Relaxed structures from a DFT study of Sb on Se's site in Bi2Se3 (R-3m)

They can include metastable forms and reference structures, such as a clean host or a free molecule. Learned potentials proposed many of the starting structures, and made any amorphous part.

A periodic cell (Bi20SbSe29, charge -1), relaxed in r2SCAN+rVV10:
50
Lattice="-10.3616 3.5894 0 -4.1447 -4.7858 -9.76 -6.217 -5.9823 9.76" pbc="T T T"
Bi -12.414 -2.405 -7.815
Bi -8.267 -2.409 -7.819
Se -14.496 -3.586 -6.272
Se -6.196 -3.566 -6.263
Se -12.4 0.003 -6.275
Se -10.241 -3.631 -6.243
Se -12.431 -4.818 -3.471
Se -8.27 -4.817 -3.468
Se -16.493 -4.739 -3.511
Se -10.375 -1.321 -3.516
Se -14.492 -1.19 -3.471
Se -6.224 -1.212 -3.482
Bi -18.649 -5.988 -1.951
Bi -10.371 1.185 -1.956
Bi -14.525 -5.985 -1.943
Bi -10.353 -5.997 -1.92
Bi -6.194 -5.99 -1.922
Bi -12.427 -2.41 -1.934
Bi -8.297 -2.404 -1.935
Bi -4.148 -2.385 -1.917
Se -16.584 -7.191 -0.002
Se -12.401 -7.18 0.008
Se -8.28 -7.186 -0.002
Se -14.505 -3.598 0.006
Se -10.358 -3.588 -0.003
Se -6.211 -3.579 -0.008
Se -12.44 0.011 -0.001
Se -8.315 0.004 -0.013
Se -4.135 0.014 -0.001
Bi -16.566 -4.798 1.912
Bi -12.421 -4.776 1.932
Bi -8.287 -4.775 1.928
Bi -14.524 -1.191 1.917
Bi -10.359 -1.187 1.919
Bi -6.192 -1.196 1.937
Bi -2.064 -1.202 1.947
Bi -10.347 -8.367 1.953
Se -14.493 -5.966 3.48
Se -6.224 -5.988 3.468
Se -10.341 -5.857 3.512
Se -12.445 -2.363 3.464
Se -8.285 -2.361 3.468
Se -4.224 -2.44 3.506
Se -10.473 -3.547 6.239
Se -8.315 -7.185 6.27
Se -14.518 -3.614 6.261
Se -6.22 -3.595 6.269
Bi -12.443 -4.777 7.819
Bi -8.3 -4.772 7.81
Sb -6.216 -5.982 9.758

A periodic cell (Bi20SbSe29, charge +1), relaxed in r2SCAN+rVV10:
50
Lattice="-10.3616 3.5894 0 -4.1447 -4.7858 -9.76 -6.217 -5.9823 9.76" pbc="T T T"
Bi -8.223 -2.375 -7.867
Bi -12.484 -2.433 -7.775
Se -10.376 -3.548 -6.341
Se -12.454 -0.02 -6.271
Se -6.239 -3.525 -6.155
Se -14.343 -3.74 -6.079
Se -8.282 -4.766 -3.484
Se -10.399 -1.304 -3.513
Se -6.187 -1.196 -3.486
Se -16.642 -4.777 -3.437
Se -12.455 -4.799 -3.435
Se -14.524 -1.198 -3.442
Bi -18.696 -5.923 -1.97
Bi -8.29 -2.367 -1.951
Bi -14.533 -5.975 -1.88
Bi -10.35 -5.939 -1.936
Bi -6.243 -5.943 -1.885
Bi -12.431 -2.392 -1.888
Bi -4.1 -2.378 -1.945
Bi -10.426 1.15 -1.931
Se -12.444 -7.182 -0.069
Se -16.628 -7.2 0.005
Se -8.325 -7.215 0.019
Se -14.544 -3.592 0.017
Se -10.337 -3.592 -0.007
Se -6.2 -3.558 -0.025
Se -8.308 0.02 -0.017
Se -3.386 -0.01 0.019
Sb -0.602 0.012 -0.004
Se -12.409 0.002 0.072
Bi -16.589 -4.828 1.917
Bi -12.422 -4.787 1.896
Bi -8.263 -4.818 1.912
Bi -14.542 -1.237 1.93
Bi -10.36 -1.212 1.888
Bi -6.185 -1.22 1.908
Bi -10.402 -8.368 1.999
Bi -2.036 -1.356 2.409
Se -12.45 -2.385 3.441
Se -8.18 -2.358 3.412
Se -14.485 -5.996 3.459
Se -6.221 -6.027 3.485
Se -10.333 -5.849 3.502
Se -4.321 -2.491 3.612
Se -6.087 -3.483 6.105
Se -10.569 -3.431 6.111
Se -8.296 -7.225 6.162
Se -14.465 -3.658 6.324
Bi -8.293 -4.621 7.367
Bi -12.425 -4.755 7.786

A periodic cell (Bi20SbSe29, atomic moments summing to 0.6 μB), relaxed in r2SCAN+rVV10:
50
Lattice="-10.3616 3.5894 0 -4.1447 -4.7858 -9.76 -6.217 -5.9823 9.76" pbc="T T T"
Bi -12.419 -2.404 -7.781
Bi -8.283 -2.402 -7.827
Se -14.521 -3.605 -6.243
Se -10.254 -3.636 -6.24
Se -6.215 -3.564 -6.244
Se -12.412 0.016 -6.244
Se -16.529 -4.763 -3.497
Se -8.282 -4.801 -3.461
Se -10.391 -1.313 -3.517
Se -14.519 -1.211 -3.463
Se -6.23 -1.21 -3.482
Se -12.455 -4.81 -3.447
Bi -18.642 -5.986 -1.992
Bi -10.363 1.185 -2.006
Bi -14.522 -5.999 -1.916
Bi -10.361 -5.991 -1.904
Bi -6.221 -5.973 -1.906
Bi -12.446 -2.396 -1.911
Bi -8.299 -2.393 -1.933
Bi -4.147 -2.384 -1.926
Se -16.609 -7.196 0.012
Se -12.415 -7.197 -0.003
Se -8.295 -7.207 0.001
Se -14.511 -3.595 0.016
Se -10.365 -3.587 0
Se -6.216 -3.58 -0.02
Se -12.431 0.032 -0.003
Se -8.306 0.019 0.001
Se -4.122 0.018 -0.013
Sb -0.007 -0.001 -0.001
Bi -16.577 -4.796 1.927
Bi -12.427 -4.789 1.925
Bi -8.281 -4.779 1.911
Bi -14.504 -1.202 1.898
Bi -10.363 -1.19 1.909
Bi -6.206 -1.179 1.914
Bi -10.359 -8.364 1.999
Bi -2.081 -1.2 2.005
Se -14.497 -5.968 3.479
Se -6.206 -5.968 3.459
Se -10.336 -5.866 3.513
Se -12.443 -2.377 3.454
Se -8.275 -2.37 3.451
Se -4.198 -2.418 3.501
Se -8.312 -7.195 6.241
Se -14.509 -3.611 6.246
Se -6.204 -3.572 6.246
Se -10.471 -3.542 6.238
Bi -12.445 -4.782 7.833
Bi -8.303 -4.77 7.767

A periodic cell (Bi20SbSe29, charge -1), relaxed in r2SCAN+rVV10:
50
Lattice="-10.3616 3.5894 0 -4.1447 -4.7858 -9.76 -6.217 -5.9823 9.76" pbc="T T T"
Bi -12.423 -2.395 -7.815
Bi -8.299 -2.411 -7.831
Se -14.512 -3.603 -6.281
Se -10.382 -3.587 -6.266
Se -6.274 -3.588 -6.279
Se -12.373 0.024 -6.274
Sb -14.511 -1.212 -3.862
Se -16.593 -4.827 -3.479
Se -12.43 -4.834 -3.481
Se -8.327 -4.789 -3.488
Se -10.329 -1.203 -3.495
Se -6.243 -1.19 -3.491
Bi -6.181 -5.957 -2.03
Bi -12.471 -2.369 -2.035
Bi -4.152 -2.429 -2.03
Bi -18.659 -5.974 -1.892
Bi -14.508 -5.971 -1.909
Bi -10.352 -5.974 -1.89
Bi -8.292 -2.4 -1.907
Bi -10.376 1.195 -1.922
Se -16.602 -7.172 0.004
Se -12.439 -7.181 0.035
Se -14.479 -3.578 -0.001
Se -10.288 -3.622 0.048
Se -6.2 -3.587 0.009
Se -12.422 0.003 -0.004
Se -8.286 0.007 0.004
Se -0.017 -0.008 0.018
Se -4.145 0.06 0.05
Se -8.351 -7.225 0.067
Bi -10.331 -8.353 1.941
Bi -12.43 -4.779 1.926
Bi -8.291 -4.78 1.911
Bi -16.535 -4.749 1.92
Bi -14.502 -1.204 1.917
Bi -10.365 -1.222 1.906
Bi -6.21 -1.211 1.918
Bi -2.094 -1.2 1.916
Se -10.352 -5.969 3.503
Se -6.167 -5.971 3.494
Se -14.483 -5.937 3.484
Se -12.418 -2.375 3.484
Se -8.28 -2.387 3.481
Se -4.152 -2.395 3.488
Se -8.275 -7.158 6.27
Se -14.501 -3.588 6.304
Se -10.363 -3.587 6.295
Se -6.231 -3.591 6.305
Bi -12.433 -4.788 7.85
Bi -8.297 -4.781 7.862

A periodic cell (Bi20SbSe29, atomic moments summing to 0.6 μB), relaxed in r2SCAN+rVV10:
50
Lattice="-10.3616 3.5894 0 -4.1447 -4.7858 -9.76 -6.217 -5.9823 9.76" pbc="T T T"
Se -14.504 -1.206 -9.747
Bi -12.433 -2.407 -7.81
Bi -8.299 -2.416 -7.82
Se -14.51 -3.6 -6.273
Se -10.365 -3.596 -6.271
Se -6.204 -3.6 -6.258
Se -12.438 -0.015 -6.235
Sb -14.488 -1.209 -3.87
Se -16.598 -4.838 -3.487
Se -12.415 -4.838 -3.484
Se -8.34 -4.793 -3.504
Se -10.317 -1.203 -3.512
Se -6.247 -1.172 -3.516
Bi -6.242 -5.972 -2.072
Bi -12.397 -2.376 -2.068
Bi -4.143 -2.383 -2.071
Bi -18.662 -5.99 -1.897
Bi -14.51 -5.97 -1.895
Bi -10.36 -6.002 -1.893
Bi -8.267 -2.391 -1.908
Bi -10.371 1.211 -1.92
Se -16.57 -7.182 0.034
Se -12.428 -7.17 0.034
Se -8.294 -7.201 0.035
Se -14.531 -3.593 0.014
Se -10.329 -3.607 0.014
Se -6.21 -3.596 -0.024
Se -12.434 -0.005 -0.02
Se -8.297 0 -0.009
Se -4.142 0.05 0.041
Bi -10.339 -8.356 1.945
Bi -12.439 -4.777 1.92
Bi -8.28 -4.77 1.896
Bi -16.538 -4.741 1.936
Bi -14.503 -1.197 1.906
Bi -10.376 -1.22 1.902
Bi -6.212 -1.22 1.907
Bi -2.084 -1.212 1.907
Se -10.354 -5.962 3.481
Se -6.191 -5.953 3.487
Se -14.5 -5.947 3.485
Se -12.432 -2.367 3.48
Se -8.289 -2.384 3.47
Se -4.146 -2.384 3.477
Se -8.267 -7.136 6.249
Se -14.503 -3.59 6.29
Se -10.362 -3.583 6.292
Se -6.214 -3.608 6.298
Bi -12.432 -4.776 7.845
Bi -8.299 -4.773 7.854

A periodic cell (Bi20SbSe29, charge +3), relaxed in r2SCAN+rVV10:
50
Lattice="-10.3616 3.5894 0 -4.1447 -4.7858 -9.76 -6.217 -5.9823 9.76" pbc="T T T"
Bi -8.464 -2.371 -7.96
Bi -12.496 -2.504 -7.835
Se -14.546 -3.674 -6.299
Se -10.375 -3.592 -6.3
Se -6.092 -3.578 -6.165
Se -12.618 -0.133 -6.057
Sb -4.212 -4.494 -4.529
Se -16.584 -4.819 -3.452
Se -12.429 -4.797 -3.463
Se -8.248 -4.843 -3.466
Se -6.256 -1.116 -3.549
Se -10.387 -1.265 -3.437
Bi -4.13 -2.345 -2.229
Bi -10.388 -6.052 -1.967
Bi -18.724 -6.044 -2.007
Bi -14.53 -6.008 -1.945
Bi -8.2 -2.409 -1.923
Bi -10.366 1.204 -1.914
Bi -6.354 -6.075 -1.821
Bi -12.244 -2.486 -1.83
Se -8.194 -7.151 -0.064
Se -10.433 -3.595 -0.105
Se -20.704 -7.171 -0.007
Se -6.211 -3.594 -0.035
Se -12.451 0.021 -0.008
Se -8.286 0.006 -0.025
Se -4.151 0.035 0.002
Se -16.558 -7.169 0.123
Se -12.374 -7.173 0.072
Se -14.585 -3.652 0.16
Bi -2.086 -1.274 1.839
Bi -10.39 -8.319 1.912
Bi -10.371 -1.242 1.912
Bi -6.205 -1.21 1.909
Bi -12.411 -4.801 2.038
Bi -16.41 -4.675 1.979
Bi -8.174 -4.735 1.985
Bi -14.436 -1.13 1.951
Se -14.505 -5.973 3.512
Se -10.302 -5.984 3.497
Se -6.166 -5.887 3.526
Se -8.27 -2.366 3.494
Se -12.413 -2.347 3.521
Se -4.114 -2.342 3.489
Se -8.241 -7.095 6.226
Se -14.527 -3.629 6.247
Se -6.224 -3.636 6.239
Se -10.363 -3.578 6.271
Bi -12.44 -4.767 7.832
Bi -8.32 -4.784 7.857

A periodic cell (Bi20SbSe29, charge +2, atomic moments summing to 0.6 μB), relaxed in r2SCAN+rVV10:
50
Lattice="-10.3616 3.5894 0 -4.1447 -4.7858 -9.76 -6.217 -5.9823 9.76" pbc="T T T"
Bi -8.372 -2.406 -7.885
Bi -12.475 -2.473 -7.814
Se -14.54 -3.635 -6.302
Se -10.367 -3.601 -6.283
Se -6.222 -3.593 -6.244
Se -12.666 -0.135 -5.985
Sb -14.326 -1.071 -4.198
Se -16.594 -4.821 -3.459
Se -12.427 -4.822 -3.502
Se -8.275 -4.817 -3.456
Se -10.293 -1.234 -3.5
Se -6.252 -1.155 -3.529
Bi -12.332 -2.385 -2.106
Bi -4.122 -2.344 -2.149
Bi -18.708 -6.038 -1.975
Bi -14.544 -6.008 -1.911
Bi -10.405 -6.001 -1.944
Bi -8.22 -2.407 -1.891
Bi -10.367 1.228 -1.913
Bi -6.366 -6.074 -1.84
Se -8.19 -7.144 -0.084
Se -10.384 -3.595 -0.043
Se -6.19 -3.598 -0.026
Se -12.449 -0.007 -0.033
Se -8.29 0.031 -0.006
Se -4.157 0.035 0.002
Se -16.569 -7.168 0.051
Se -12.386 -7.169 0.063
Se -14.584 -3.645 0.133
Bi -2.099 -1.242 1.849
Bi -16.405 -4.694 1.936
Bi -8.238 -4.733 1.911
Bi -10.387 -1.235 1.869
Bi -6.214 -1.212 1.905
Bi -10.452 -8.389 2.004
Bi -12.38 -4.788 1.987
Bi -14.456 -1.145 1.955
Se -14.482 -5.966 3.49
Se -10.32 -5.983 3.495
Se -6.178 -5.918 3.485
Se -12.404 -2.354 3.505
Se -8.294 -2.375 3.463
Se -4.127 -2.345 3.49
Se -8.25 -7.096 6.237
Se -14.525 -3.616 6.247
Se -10.362 -3.575 6.278
Se -6.229 -3.607 6.259
Bi -12.438 -4.766 7.828
Bi -8.3 -4.761 7.849
Se -16.561 -2.392 9.753

A periodic cell (Bi20SbSe29, charge +5), relaxed in r2SCAN+rVV10 with forces of up to 0.11 eV/Å left:
50
Lattice="-10.3616 3.5894 0 -4.1447 -4.7858 -9.76 -6.217 -5.9823 9.76" pbc="T T T"
Bi -12.417 -2.46 -7.993
Bi -8.475 -2.275 -7.879
Se -10.395 -3.559 -6.308
Se -6.085 -3.611 -6.198
Se -14.528 -3.488 -6.222
Se -12.549 -0.094 -6.181
Sb -14.486 -1.22 -4.913
Se -16.592 -4.78 -3.462
Se -12.413 -4.742 -3.451
Se -6.18 -1.18 -3.49
Se -8.275 -4.817 -3.446
Se -10.369 -1.251 -3.411
Bi -10.391 -6.059 -1.99
Bi -18.729 -6.017 -2.04
Bi -14.523 -5.959 -1.971
Bi -8.175 -2.396 -1.923
Bi -10.376 1.225 -1.922
Bi -6.36 -6.039 -1.802
Bi -12.235 -2.45 -1.805
Bi -4.143 -2.225 -1.817
Se -8.193 -7.154 -0.067
Se -4.15 -0.089 -0.084
Se -10.348 -10.726 -0.025
Se -12.412 -7.18 0.047
Se -6.23 -3.607 0.038
Se -10.427 -3.54 0.005
Se -8.308 -0.007 0.029
Se -16.551 -7.18 0.09
Se -14.55 -3.639 0.14
Se -12.422 0.012 0.076
Bi -10.41 -8.306 1.847
Bi -2.131 -1.253 1.789
Bi -16.406 -4.654 1.905
Bi -10.355 -1.357 1.875
Bi -14.448 -1.152 2.013
Bi -6.245 -1.231 1.981
Bi -12.412 -4.817 2.063
Bi -8.181 -4.802 2.06
Se -14.543 -6.013 3.538
Se -10.324 -6.01 3.522
Se -12.393 -2.385 3.534
Se -8.303 -2.4 3.526
Se -4.097 -2.334 3.503
Se -6.169 -5.964 3.576
Se -14.551 -3.622 6.207
Se -10.383 -3.564 6.25
Se -6.218 -3.596 6.183
Se -8.326 -7.17 6.297
Bi -12.48 -4.735 7.732
Bi -8.297 -4.748 7.775

A periodic cell (Bi20SbSe29, charge +5), relaxed in r2SCAN+rVV10:
50
Lattice="-10.3616 3.5894 0 -4.1447 -4.7858 -9.76 -6.217 -5.9823 9.76" pbc="T T T"
Bi -12.435 -2.567 -7.881
Bi -8.395 -2.278 -7.756
Se -6.085 -3.539 -6.43
Se -12.521 -0.054 -6.417
Se -14.435 -3.677 -6.181
Se -10.346 -3.562 -6.213
Sb -4.048 -2.396 -4.787
Se -8.244 -4.874 -3.518
Se -16.632 -4.84 -3.503
Se -12.423 -4.813 -3.49
Se -10.263 -1.351 -3.451
Se -6.095 -1.172 -3.247
Bi -18.708 -6.082 -1.987
Bi -10.395 -6.063 -2.024
Bi -6.317 -6.112 -1.955
Bi -14.539 -5.968 -1.957
Bi -8.221 -2.56 -1.865
Bi -12.249 -2.52 -1.864
Bi -10.196 0.981 -1.855
Bi -4.076 -2.262 -1.399
Se -8.114 -7.082 -0.133
Se -10.437 -3.611 -0.11
Se -10.376 3.464 -0.052
Se -12.46 -7.164 -0.049
Se -8.224 -0.071 0.024
Se -16.58 -7.184 0.091
Se -12.353 -0.049 0.144
Se -4.091 -0.039 0.107
Se -6.237 -3.661 0.183
Se -14.45 -3.626 0.161
Bi -10.396 -8.518 1.505
Bi -16.537 -4.705 1.947
Bi -12.552 -4.788 2
Bi -1.967 -1.359 2.019
Bi -8.102 -4.782 2.095
Bi -10.29 -1.284 2.083
Bi -14.417 -1.211 2.066
Bi -6.137 -1.236 2.109
Se -10.336 -6.234 3.481
Se -14.555 -5.951 3.583
Se -6.177 -5.986 3.626
Se -12.394 -2.459 3.591
Se -8.212 -2.437 3.635
Se -4.064 -2.398 3.607
Se -6.225 -3.683 6.228
Se -14.477 -3.687 6.293
Se -10.363 -3.567 6.284
Se -8.299 -7.233 6.529
Bi -8.305 -4.679 7.845
Bi -12.387 -4.665 7.927

A periodic cell (Bi20SbSe29, charge +4, atomic moments summing to 0.6 μB), relaxed in r2SCAN+rVV10 with forces of up to 0.15 eV/Å left:
50
Lattice="-10.3616 3.5894 0 -4.1447 -4.7858 -9.76 -6.217 -5.9823 9.76" pbc="T T T"
Bi -12.394 -2.428 -7.935
Bi -8.411 -2.277 -7.771
Se -6.213 -3.563 -6.208
Se -10.39 -3.545 -6.239
Se -14.506 -3.461 -6.149
Se -12.595 -0.081 -6.089
Sb -14.387 -1.308 -4.682
Se -16.617 -4.762 -3.408
Se -12.445 -4.77 -3.443
Se -8.308 -4.783 -3.389
Se -10.334 -1.204 -3.425
Se -6.202 -1.181 -3.422
Bi -12.365 -2.339 -1.997
Bi -18.725 -6 -1.944
Bi -14.548 -5.953 -1.917
Bi -10.429 -6.008 -1.933
Bi -8.232 -2.375 -1.86
Bi -10.392 1.244 -1.864
Bi -6.388 -6.026 -1.743
Bi -4.153 -2.209 -1.738
Se -10.371 -10.723 0.033
Se -8.223 -7.127 -0.028
Se -10.466 -3.492 0.048
Se -4.169 -0.061 -0.01
Se -16.588 -7.162 0.095
Se -12.439 -7.161 0.084
Se -6.239 -3.583 0.09
Se -12.443 0.014 0.086
Se -8.313 0.027 0.089
Se -14.572 -3.619 0.165
Bi -16.426 -4.653 1.938
Bi -10.379 -1.353 1.896
Bi -2.135 -1.204 1.89
Bi -10.477 -8.324 1.96
Bi -6.268 -1.21 2.039
Bi -14.479 -1.136 2.037
Bi -12.416 -4.789 2.066
Bi -8.256 -4.778 2.052
Se -14.538 -5.962 3.58
Se -10.361 -5.982 3.57
Se -6.207 -5.942 3.577
Se -12.412 -2.377 3.564
Se -8.33 -2.399 3.563
Se -4.125 -2.326 3.555
Se -14.565 -3.588 6.269
Se -10.4 -3.555 6.299
Se -6.24 -3.564 6.262
Se -8.336 -7.151 6.359
Bi -12.496 -4.723 7.797
Bi -8.309 -4.721 7.835

A periodic cell (Bi20SbSe29, charge +3), relaxed in r2SCAN+rVV10:
50
Lattice="-10.3616 3.5894 0 -4.1447 -4.7858 -9.76 -6.217 -5.9823 9.76" pbc="T T T"
Bi -8.533 -2.357 -7.927
Bi -12.518 -2.431 -7.79
Se -6.148 -3.464 -6.398
Se -14.571 -3.614 -6.28
Se -10.358 -3.563 -6.27
Se -12.532 -0.085 -6.112
Sb -5.089 -4.592 -4.291
Se -7.667 -4.699 -3.55
Se -6.25 -1.024 -3.517
Se -16.572 -4.789 -3.404
Se -12.419 -4.833 -3.445
Se -10.351 -1.271 -3.436
Bi -4.226 -2.389 -2.171
Bi -18.726 -6.058 -2.011
Bi -10.468 -6.143 -1.893
Bi -14.519 -6.025 -1.915
Bi -8.153 -2.328 -1.906
Bi -10.384 1.173 -1.912
Bi -12.248 -2.505 -1.831
Bi -6.217 -6.21 -1.57
Se -12.277 -7.141 -0.065
Se -10.412 -3.573 -0.106
Se -20.697 -7.17 -0.01
Se -8.209 -7.166 -0.01
Se -6.188 -3.573 0.023
Se -12.467 0.001 -0.011
Se -8.298 0.003 0.008
Se -4.166 0.037 -0.013
Se -16.6 -7.117 0.119
Se -14.492 -3.696 0.195
Bi -2.102 -1.295 1.78
Bi -10.356 -1.216 1.933
Bi -6.202 -1.223 1.921
Bi -10.209 -8.363 1.978
Bi -8.184 -4.738 2.046
Bi -14.446 -1.183 1.977
Bi -16.518 -4.771 2.113
Bi -12.385 -4.81 2.06
Se -14.49 -6.002 3.545
Se -10.267 -5.985 3.54
Se -12.397 -2.373 3.539
Se -8.265 -2.35 3.523
Se -4.1 -2.351 3.482
Se -6.185 -5.902 3.576
Se -8.287 -7.194 6.235
Se -6.248 -3.652 6.246
Se -14.537 -3.628 6.247
Se -10.372 -3.587 6.273
Bi -8.346 -4.854 7.829
Bi -12.449 -4.712 7.854

A periodic cell (Bi20SbSe29, charge +2, atomic moments summing to 0.6 μB), relaxed in r2SCAN+rVV10:
50
Lattice="-10.3616 3.5894 0 -4.1447 -4.7858 -9.76 -6.217 -5.9823 9.76" pbc="T T T"
Bi -12.444 -2.434 -7.855
Bi -8.363 -2.375 -7.924
Se -10.349 -3.58 -6.309
Se -6.297 -3.551 -6.347
Se -14.524 -3.537 -6.269
Se -12.689 -0.118 -5.995
Sb -14.299 -1.262 -4.275
Se -12.426 -4.84 -3.564
Se -10.25 -1.205 -3.552
Se -16.594 -4.774 -3.487
Se -8.286 -4.772 -3.467
Se -6.222 -1.183 -3.519
Bi -12.362 -2.35 -2.238
Bi -4.13 -2.361 -2.081
Bi -18.693 -6.009 -1.996
Bi -14.543 -5.989 -1.955
Bi -10.414 -5.976 -1.976
Bi -8.235 -2.384 -1.896
Bi -10.368 1.231 -1.931
Bi -6.377 -6.033 -1.841
Se -8.191 -7.133 -0.099
Se -4.152 -0.06 -0.096
Se -16.609 -7.158 -0.036
Se -12.396 -7.154 0.006
Se -10.312 -3.573 0.04
Se -6.176 -3.595 -0.021
Se -12.428 -0.006 -0.043
Se -8.293 0.058 0.011
Se -14.573 -3.643 0.096
Bi -2.106 -1.233 1.81
Bi -12.355 -4.792 1.949
Bi -16.4 -4.686 1.889
Bi -8.255 -4.749 1.912
Bi -10.367 -1.263 1.863
Bi -14.451 -1.157 1.94
Bi -6.219 -1.213 1.91
Bi -10.465 -8.392 1.978
Se -14.47 -5.993 3.446
Se -10.328 -5.99 3.489
Se -6.139 -5.955 3.477
Se -12.388 -2.376 3.481
Se -8.283 -2.377 3.463
Se -4.116 -2.341 3.469
Se -8.276 -7.119 6.248
Se -14.526 -3.6 6.22
Se -10.37 -3.571 6.241
Se -6.232 -3.565 6.228
Bi -12.449 -4.744 7.782
Bi -8.296 -4.741 7.805
Se -6.196 -5.96 9.721

A periodic cell (Bi20SbSe29, charge +1), relaxed in r2SCAN+rVV10 with forces of up to 0.20 eV/Å left:
50
Lattice="-10.3616 3.5894 0 -4.1447 -4.7858 -9.76 -6.217 -5.9823 9.76" pbc="T T T"
Bi -8.386 -2.387 -7.903
Bi -12.504 -2.474 -7.76
Se -14.558 -3.669 -6.299
Se -10.374 -3.6 -6.276
Se -6.299 -3.558 -6.301
Se -12.788 -0.189 -5.908
Sb -14.382 -1.149 -4.022
Se -16.618 -4.841 -3.482
Se -12.459 -4.824 -3.516
Se -8.312 -4.795 -3.49
Se -10.304 -1.224 -3.522
Se -6.25 -1.168 -3.506
Bi -4.114 -2.363 -2.109
Bi -12.404 -2.332 -2.147
Bi -18.709 -6.031 -1.953
Bi -6.385 -6.069 -1.939
Bi -14.546 -6.017 -1.914
Bi -10.425 -5.98 -1.945
Bi -8.25 -2.408 -1.884
Bi -10.371 1.215 -1.913
Se -8.186 -7.143 -0.111
Se -16.629 -7.154 0.016
Se -12.403 -7.165 0.035
Se -10.319 -3.631 0.002
Se -6.182 -3.606 -0.028
Se -12.433 -0.003 -0.022
Se -8.283 0.027 0.008
Se -4.156 0.043 0.023
Se -10.357 3.582 -0.006
Se -14.607 -3.652 0.122
Bi -2.113 -1.24 1.848
Bi -16.432 -4.684 1.923
Bi -8.26 -4.748 1.877
Bi -10.378 -1.265 1.878
Bi -14.463 -1.164 1.947
Bi -6.215 -1.217 1.903
Bi -10.466 -8.417 2.034
Bi -12.371 -4.799 1.957
Se -10.329 -5.994 3.496
Se -14.483 -5.942 3.47
Se -6.15 -5.929 3.481
Se -12.399 -2.379 3.494
Se -8.278 -2.399 3.462
Se -4.128 -2.358 3.486
Se -8.241 -7.115 6.24
Se -14.519 -3.623 6.26
Se -10.369 -3.586 6.281
Se -6.247 -3.601 6.262
Bi -12.448 -4.773 7.842
Bi -8.296 -4.766 7.846

A periodic cell (Bi20SbSe29, charge +2, atomic moments summing to 0.6 μB), relaxed in r2SCAN+rVV10:
50
Lattice="-10.3616 3.5894 0 -4.1447 -4.7858 -9.76 -6.217 -5.9823 9.76" pbc="T T T"
Se -14.493 -1.195 -9.749
Bi -8.423 -2.375 -7.908
Bi -12.475 -2.464 -7.818
Se -14.521 -3.665 -6.274
Se -10.381 -3.6 -6.294
Se -12.498 -0.047 -6.176
Se -6.013 -3.663 -6.063
Sb -4.222 -4.572 -4.343
Se -16.59 -4.835 -3.481
Se -12.408 -4.804 -3.455
Se -8.329 -4.826 -3.498
Se -6.264 -1.119 -3.549
Se -10.399 -1.243 -3.444
Bi -4.157 -2.352 -2.183
Bi -6.234 -5.984 -2.066
Bi -18.703 -6 -1.962
Bi -10.355 -6.063 -1.927
Bi -14.493 -5.99 -1.928
Bi -8.227 -2.394 -1.934
Bi -10.377 1.207 -1.916
Bi -12.282 -2.487 -1.82
Se -10.437 -3.58 -0.097
Se -6.232 -3.594 -0.05
Se -8.236 -7.166 -0.025
Se -12.456 0.022 -0.008
Se -8.299 -0.001 -0.021
Se -4.132 0.046 0.033
Se -16.513 -7.2 0.132
Se -12.42 -7.176 0.052
Se -14.578 -3.608 0.065
Bi -10.301 -8.324 1.917
Bi -2.067 -1.262 1.902
Bi -14.469 -1.158 1.909
Bi -10.374 -1.23 1.918
Bi -6.206 -1.22 1.892
Bi -12.459 -4.81 1.988
Bi -8.2 -4.768 1.953
Bi -16.505 -4.707 1.956
Se -14.535 -5.953 3.504
Se -10.329 -5.955 3.482
Se -6.197 -5.911 3.506
Se -12.442 -2.362 3.491
Se -8.276 -2.381 3.477
Se -4.136 -2.371 3.479
Se -8.261 -7.104 6.236
Se -14.512 -3.606 6.281
Se -10.361 -3.583 6.284
Se -6.209 -3.641 6.264
Bi -12.434 -4.777 7.84
Bi -8.319 -4.785 7.875
